HSE06+D3 predicts that NaSH (sodium sulfhydrate) (R3m) has a cell volume per atom of 15.9 Å³/atom.
HSE06 gives Tl₃In₃TeS₂ (P31m) a calculated direct band gap of 1.03 eV and a calculated SOC-corrected band gap of 0.59 eV.
HSE06 predicts that Cs₂HgSe₂ (Pbam) has a calculated direct band gap of 2.88 eV. Experiment gives it an optical gap of 2.9 eV (powder, diffuse reflectance onset).
r2SCAN gives half-Heusler LiMgSb (temperature: 300, grain: 50) a proportion of κ_lat remaining with grain-boundary scattering in 50 nm grains at 300 K (r²SCAN meta-GGA) of 35 %.
rev-vdW-DF2 predicts that Bi₂In₂P₂Se₃ (R3m) has a calculated bandgap energy of 0.05 eV.
r2SCAN gives Na₂ZnNiO₄ (P2/c) a volumetric lattice heat capacity CV/V at 298 K from r2SCAN harmonic phonons of 3.23 MJ/(m³·K).
HSE06 gives Cs₂AgAlI₆ (Fm3̄m) a calculated direct band gap of 0.81 eV.
r2SCAN+rVV10 gives AsSeI (Pna2₁) a density of 5.18 g cm⁻³ and a cohesive energy of the solid of 2.59 eV/atom.
r2SCAN+rVV10 gives Na₄CaSb₂ (R3̄m) a density of 3.17 g cm⁻³, a formation energy ΔEcp relative to the most competing phases of 37 meV/atom and a cohesive energy of the solid of 2.46 eV/atom.
vdW-DF-cx gives Pd₂PtTe₄ (R3̄m) a total magnetic moment per atom of 0.00 μ_B/atom.
r2SCAN+D4 gives LiLaOI₂ (P4/nmm) (temperature: 300) a κ_lat along the highest-conductivity axis (T = 300 K, r2SCAN+rVV10) of 3.4 W/m·K, a minimum over directions of the lattice thermal conductivity κl at 300 K from r2SCAN Boltzmann transport of 0.22 W/m·K, a r2SCAN+rVV10 anisotropy ratio (max/min) of the lattice thermal conductivity at 300 K of 15.5, a mean κ_lat at 300 K with no phonon–isotope scattering (r2SCAN phonon BTE) of 2.37 W/m·K, a r2SCAN+vdW average phonon linewidth-to-frequency ratio at 300 K of 2.8 % and a r2SCAN BTE coherent share of κ_lat at 300 K of 4 %.
isotropic Eliashberg theory in r2SCAN predicts that La2Au2Cd (P4/mbm) has a Tc (iso. Eliashberg, r2SCAN) of 1.3 K.
r2SCAN+rVV10 predicts that PbCuScS₃ (Cmcm) has an εs of 74.1.
r2SCAN gives Na₂TiO₃ (C2/m) an electronic contribution to the dielectric constant of 3.96, a lowest optical phonon frequency ω_opt(Γ) of -56 cm⁻¹ and a highest zone-centre phonon wavenumber with the longitudinal-optical (LO) correction of 686 cm⁻¹.
r2SCAN+rVV10 gives Na2CS3 (C2/c) a cell volume per atom of 25.4 Å³/atom.
r2SCAN gives BaAgO₂ (P4₂/mmc) (spin-paired calculation) a cell volume per atom of 17.5 Å³/atom.